At the r²SCAN level, EuMnSi (space group P4/nmm) shows a maximum on-site magnetic moment of 6.83 μB, a saturation magnetization of 0.00 T, an absolute spin polarisation at the Fermi level of 0.0 % and an energy gain of the FM state over the most stable alternative spin configuration of -96.7 meV per magnetic atom.

According to the Wannier-Mott model (on r2SCAN's masses and permittivity), NaIn4Br5 (space group Amm2) (remark: by the Wannier-Mott model) has a calculated exciton binding energy Eb accounted for in the optical band gap of 0.08 eV.

At the GGA-PBE level, Fe2Se3 (space group Pmmn) shows a ρ of 4.57 g/cc, a signed distance to the hull of all other phases (positive above) of 121 meV/atom, a cohesive energy Ec of 3.76 eV/atom and a total density of states (TDOS) at EF of 0.29 per eV per atom.

According to r²SCAN, NaLi5O3 (space group Amm2) has a net magnetic moment μ of 0.00 μB per atom.

At the r²SCAN level, CoPd4Be5 (space group P4/mmm) shows an average volume per atom of 10.6 A^3/atom.

According to r²SCAN, ScNbNi2Si2 (space group Pmn21) has a shear modulus of 109 GPa and an elastic modulus of 272 GPa.

At the r2SCAN linear response level, K2MoCl6 (space group I4/mmm) shows an energy width of the spin-wave dispersion from a linear-response (LR) calculation of 10 meV, a θCW (linear response) of -41 K and a spin-wave speed c from linear-response exchange parameters of 7.9 km/s.

According to GGA-PBE, La2Si2O7 (space group C2/m) has an average volume per atom of 15.0 A^3/atom. In the lab, La2Si2O7 (P-1) shows a volume of 13.17 Å³/atom (diffraction).

According to r2SCAN+rVV10, K2Al2Si3O10·2H2O (space group Fdd2) has an average volume per atom of 13.6 A^3/atom.

According to rev-vdW-DF2, Tl2HgO2 (space group C2/m) has an average volume per atom of 22.9 A^3/atom.

According to PBEsol+DMFT at 600 K with a fixed double counting, Mn3Zn2 (space group I4/mmm) (double counting: fixed, kelvin: 600) has a magnetic-ion share of the DMFT DOS at the gap edge where that share is smaller (0 if gapless or if a wide band sets the gap) of 0.0 %.

At the PBE force theorem, mean field level, Ni3Zn (space group Pm-3m) (transition: Curie) shows a mean-field Curie temperature from the magnetic force theorem of 221 K.

According to r²SCAN, B1 BaO has a ρ of 5.98 g/cc and a cohesive energy Ec of 5.20 eV/atom. Experimentally, it has a density of 6.09 g/cm³ (halite, calculated from molar volume) and a cohesive energy of 983 kJ/mol (298.15 K, enthalpy of atomisation at 298 K).

At the r2SCAN+rVV10 level, Mn5GeTe3 (space group P4/nmm) shows a ρ of 5.43 g/cc, a signed distance to the hull of all other phases (positive above) of 29 meV/atom and a cohesive energy Ec of 3.63 eV/atom.

At the r²SCAN level, Zr5CuP3 (space group Amm2) shows an E_form of -1.06 eV/atom.

At the r²SCAN level, Ce4ZrO10 (space group R-3m) shows an average volume per atom of 12.9 A^3/atom.

According to HSE, tetragonal SrSnO3 (space group I4/mcm) has an average volume per atom of 13.2 A^3/atom. As measured, SrSnO3 (Pnma) has a volume of 13.07 Å³/atom (diffraction).

According to HSE, TlWF6 (space group R-3m) has an E_form of -2.54 eV/atom.

According to GGA-PBE, RbMn4As3 (space group P4/mmm) has an E_form of -0.23 eV/atom.

At the r²SCAN level, BaCd2O3 (space group Pmmn) shows a net magnetic moment μ of 0.00 μB per atom.

According to GGA-PBE, LuTaO4 (space group P2/c) has a calculated minimum direct band gap of 4.41 eV.

According to r²SCAN, Mn3CoP4 (space group Pm) has a net magnetic moment μ of 0.00 μB per atom.

According to r²SCAN, KCaP (space group F-43m) has an E_form of -0.79 eV/atom.

At the GGA-PBE level, Ba2LaNbO6 (space group C2/m) shows an E_form of -3.02 eV/atom.